Computed values

Crystal  Space group  System  experimental value  Theory  Average volume per atom [A^3/atom]
tetragonal In3 Na1 P2 Te2  P-4m2, tetragonal  -3% biaxial strain in the (001) plane  -  HSE06 hybrid DFT  30.3
Na2LiS3  Cm  -  -  GGA-PBEsol  21.5
orthorhombic Cu1 Pt1 Y2  Amm2, orthorhombic  -  -  PET-OMat-S (machine-learned potential)  22.0
rock-salt ZnO  -  +1% uniaxial strain along [001]  unstrained ZnO (P63mc): volume = 11.90 Å³/atom (298 K, diffraction)  r2SCAN meta-GGA  9.7
Rb2LiOCl  P4/mmm  -  -  DFT-LDA  22.2
orthorhombic Se4 Sn1 Ti1  P2221, orthorhombic  -  -  r2SCAN meta-GGA  30.5
Lu4N2O3  C2/m  -  -  PET-OMat-S+D3(BJ) (machine-learned potential)  14.3
orthorhombic Bi1 La2 Pb1 Zr2  Imma, orthorhombic  -  -  HSE06 hybrid DFT  29.6